rhombohedral Ni11Bi3As10 [#166] / r²SCAN / volume 16.1 Å³/atom
BaSi [Cmcm] / GGA-PBE / volume 31.6 Å³/atom; vs observed: volume 30.97 Å³/atom (diffraction)
SrAg2Si2 [I4/mmm] / GGA-PBE / volume 20.5 Å³/atom; vs observed: volume 20.11 Å³/atom (diffraction)
tetragonal ZrTi4Te4 [#87] / LDA / volume 20.7 Å³/atom
cubic AgTe3 [#229] / r2SCAN+rVV10 / volume 28.1 Å³/atom; vs observed: AgTe3 (R3m): volume 28.44 Å³/atom (diffraction)
CuAlTeSe [I212121] / HSE06+D3 / volume 23.6 Å³/atom
YOF [P-3m1] / r²SCAN / volume 13.5 Å³/atom; vs observed: YOF (R-3m): volume 13.10 Å³/atom (diffraction)
orthorhombic NaLiAgTaS4 [#23] / r2SCAN+rVV10 / volume 21.0 Å³/atom
tetragonal CsHf3Sb2 [#123] / r2SCAN+rVV10 / volume 27.6 Å³/atom
cubic DyGa3 [#221] / r²SCAN / volume 18.9 Å³/atom; vs observed: volume 19.48 Å³/atom (diffraction)
tetragonal SrAl2S4 (strontium thioaluminate) [#82] / r²SCAN / volume 24.4 Å³/atom
rhombohedral Na2TiTeO6 [#146] / r²SCAN / volume 12.4 Å³/atom
GaHf11N12 [P-62m] / r²SCAN / volume 12.0 Å³/atom
tetragonal LaPtAgPbSn [#129] / GGA-PBEsol / volume 23.7 Å³/atom
monoclinic Bi2MgS4 [#12] / r2SCAN+rVV10 / volume 25.7 Å³/atom
tetragonal SmPdAu2 [#123] / r²SCAN / volume 19.8 Å³/atom
cubic Y2RuPd [#225] / r2SCAN+rVV10 / volume 20.1 Å³/atom
orthorhombic BaScInSe4 [#62] / r2SCAN+rVV10 / volume 26.2 Å³/atom
Y2Mg2Nb3B12 [R3m] / r²SCAN / volume 10.7 Å³/atom
orthorhombic LaMgAlS4 [#40] / r²SCAN / volume 22.9 Å³/atom
ZrSnO4 [Cmmm] / r²SCAN / volume 12.5 Å³/atom
hexagonal GdMg2 [#194] / r²SCAN / volume 26.6 Å³/atom; vs observed: GdMg2 (Fd-3m): volume 26.27 Å³/atom (diffraction)
Cu3Zn2S4 [Pm] / r²SCAN / volume 17.7 Å³/atom
zinc blende beryllium monosulfide / r²SCAN / volume 14.4 Å³/atom
hexagonal Pd9P [#189] / r²SCAN / volume 15.4 Å³/atom
Mn3ZnAl4 [P4/nmm] / r²SCAN / volume 14.1 Å³/atom
hexagonal GdNbB4 [#191] / r²SCAN / volume 10.6 Å³/atom
trigonal ScZrS3 [#156] / r²SCAN / volume 21.7 Å³/atom
Ca3N2 [P-3m1] / r²SCAN / volume 17.1 Å³/atom
cubic CsAlTiO4 [#216] / r²SCAN / volume 19.7 Å³/atom
tetragonal CdI [#139] / r2SCAN+rVV10 / volume 33.9 Å³/atom
orthorhombic LaPd [#63] / GGA-PBE / volume 25.9 Å³/atom